1. MoP$_2$ in No. 12: LDA density of states within about 0.2 eV of the Fermi level 0.251 states/eV per atom
2. ZnCdMg$_2$O$_4$ in No. 121, +2.4% biaxial strain in the (001) plane: PBEsol calculated smallest direct gap 1.366 eV
3. Al$_2$NbTi$_3$C$_2$ in No. 156: r2SCAN+D3(BJ)-ATM+SOC density of states within about 0.2 eV of the Fermi level 0.345 states/eV per atom
4. RuV$_5$Si$_2$ in No. 115: optB86b-vdW volume 12.7 Å³/atom
5. KTlGe2Br6 in R3: HSE06 lowest optical phonon at the zone centre (negative if imaginary) 24.29 cm⁻¹
6. CuO in No. 131, +1.5% biaxial strain in the (100) plane: PET-MAD-S 1.6 (machine-learned potential) (remark: without LO-TO splitting) top optical phonon 518 cm-1; vs measured: unstrained CuO (monoclinic tenorite, C2/c): highest zone-centre phonon = 633.5 cm⁻¹ (powder, in situ Raman)
7. Ga$_2$FeTe$_4$ in No. 111, -1.2% uniaxial strain along [001]: PET-OMat-S (machine-learned potential) (remark: not the ground state) lowest optical phonon at the zone centre (negative if imaginary) 50.71 cm⁻¹
8. Ag$_3$LiNa$_2$C$_6$ in No. 155: r2SCAN+D3(BJ)-ATM+SOC mean electron mass 0.40 m_e
9. AlGa$_3$N$_3$As in No. 156: optB86b-vdW volume 13.9 Å³/atom
10. HfScAu8Zn2 in P-1, at 4.5 GPa: LDA density of states within about 0.4 eV of the Fermi level 0.318 states/eV per atom
11. HfMnO$_3$ in No. 148: HSE06 (remark: doubtful) hole mass (harmonic mean over directions) 3.404 m_e
12. TaNbMn in Imma: vdW-DF-cx density of states within about 0.2 eV of the Fermi level 0.968 states/eV per atom, spin polarisation near the Fermi level 12.68 %, largest spin moment on one atom 0.647 μB